Calculated properties

* Ti6AlSn (space group P-3m1), 2 + 2 superlattice: SevenNet-0 (machine-learned potential) energy of formation -0.34 eV/atom
* ZrRu2Ge2 (space group I4/mmm): vdW-DF (remark: doubtful: it includes the strain energy of another functional's geometry) energy of formation -0.24 eV/atom
* LN-type ZnSnO3: hybrid DFT (HSE06) calculated band gap 3.15 eV; vs measured: band gap = 3.4 eV
* CrCoGa (space group I4mm): MACE-MPA-0 (machine-learned potential) volume 11.9 Å³/atom
* Mn2CoRhZn4 (space group P4/mmm), (2+2) SL: DFT (PBEsol) net moment 1.04 μB/atom
* CuHg2BSe4 (space group I-4): DFT (PBEsol) volume 22.0 Å³/atom
* FrZnAs (space group P-6m2): DFT (PBEsol) bulk modulus 33 GPa
* CsKAu2Cl8 (space group C2), 1 + 1 superlattice: DFT (r2SCAN) volume 30.2 Å³/atom
* NbMoN (space group P4/nmm): vdW-DF-cx (remark: doubtful: it includes the strain energy of another functional's geometry) energy of formation -1.06 eV/atom
* ScRuGa (space group Imma): r2SCAN+rVV10 calculated band gap 0.00 eV
* CdHgS2 (space group P4/mmm), (1+1) SL: DFT (PBEsol) calculated band gap 0.00 eV
* CdRu2P (space group Cmcm): BEEF-vdW (remark: doubtful: it includes the strain energy of another functional's geometry) energy of formation -0.26 eV/atom
* MgSiAsP (space group I212121), (1+1) SL: SCAN+rVV10 mean electron mass 0.34 m_e
* Cu3Sn (space group P63/mmc): DFT (PBEsol) volume 13.9 Å³/atom; vs measured: Cu3Sn (Cmcm): volume = 14.29 Å³/atom (293 K, diffraction)
* MgPt2Si2 (space group Cmcm): hybrid DFT (HSE06) (remark: doubtful: it includes the strain energy of another functional's geometry) energy of formation -0.80 eV/atom
* HfTiS4 (space group P-3m1), (1+1) SL: rVV10 (remark: doubtful: the gap is so narrow that the bands may be inverted) mean electron mass 0.84 m_e
* Ge2SeTe, sheet: HSEsol calculated band gap 1.00 eV
* LuVCo4 (space group F-43m): DFT (r2SCAN) (remark: doubtful) energy of formation -0.05 eV/atom
* V4InGaC2 (space group P-6m2), (1+1) SL: MACE-MPA-0 (machine-learned potential) volume 12.7 Å³/atom
* NiPtAl4 (space group P4/mmm), 1 + 1 superlattice: DFT (r2SCAN) density 6.249 g/cm³, mean distance to the nearest neighbour 2.467 Å, lattice constant a 4.057 Å, lattice constant c 5.839 Å, mean distance from Pt to its 8 nearest neighbours 2.549 Å, mean distance from Ni to its 8 nearest neighbours 2.451 Å
* Sc6BC (space group P2/m), 1 + 1 superlattice: DFT (PBEsol) calculated band gap 0.00 eV
* NaAgCdSe2 (space group P3m1): WC calculated band gap 0.00 eV
* Fe4PtNi (space group P6/mmm): EAM (force field) volume 11.4 Å³/atom
* Pt2Al (space group I4/mmm): hybrid DFT (HSE06) elastic constant C33 255.2 GPa, elastic constant C44 75.50 GPa, Poisson's ratio (Hill average) 0.376, longitudinal speed of sound in a polycrystal 4.305 km/s, transverse speed of sound in a polycrystal 1.921 km/s, elastic Debye temperature 264.4 K